First-principles data

Q: What does HSE06 give for anti-CdI2-type dititanium oxide (P-3m1, no. 164) ([1-100] axis strained by +2%, remaining dimensions unchanged)?
A: The calculated Eg is 0.0 eV.

Q: What does HSE06+BSE give for Al2GaN3 (P-3m1, no. 164) (under 6 GPa pressure)?
A: The real part of the complex refractive index at 589 nm with excitonic effects is 2.419.
As measured, Al2GaN3 (alloy, P63mc) has a refractive index of 2.211 (film, along c, prism coupling at 632.8 nm).

Q: What does SevenNet-l3i5 (machine-learned potential) give for In2Pd (P4/mmm, no. 123)?
A: The compression modulus is 63 GPa.

Q: What does optB86b-vdW give for MgVRh2 (P4/mmm) (remark: doubtful: it includes the strain energy of another functional's geometry)?
A: The formation energy is -0.4 eV per atom.

Q: What does PET-OMAD-S (machine-learned potential) give for TaVNi6 (Cmmm) (+1% uniaxial strain along [100])?
A: The E(ε) − E(0) is 1.006 meV per atom and the σ (uniaxial, tension positive) is 2.822 GPa.

Q: What does r2SCAN give for Ag2RuW (Amm2, no. 38)?
A: The atomic volume is 16 Å^3/atom.

Q: What does PET-OMat-S (machine-learned potential) give for TiMoN2 (Amm2) (remark: without LO-TO splitting)?
A: The highest optical phonon frequency at Γ is 618 cm^-1.

Task: estimate the PET-OMat-S (machine-learned potential) result for magnesia (MgO) (Fm-3m, no. 225) (biaxially strained by +3.6% in the (110) plane, cell otherwise fixed).
Answer: E(ε) − E(0) 27.73 meV per atom and average in-plane normal stress (+ tensile, − compressive) 11.89 GPa

Q: What does r2SCAN give for Zr6InZn (Pm-3)?
A: The bulk resistivity at room temperature is 29 uOhm cm.

Task: estimate the LDA result for Cd2Pb4S3Se3 (C2/m, no. 12) (under uniaxial strain of +1.5% in the [010] direction).
Answer: atomic volume 24 Å^3/atom

Task: estimate the HSE06 result for Ni3InSn2 (P6/mmm).
Answer: atomic volume 17 Å^3/atom

Q: What does r2SCAN give for Ag2CdI4 (I-42m) (+2.4% biaxial strain in the (100) plane, other dimensions held)?
A: The mean NN distance is 2.842 Å, the distance from silver to the closest atom in its first coordination shell is 2.867 Å and the longest Ag bond length in the first coordination shell is 2.870 Å.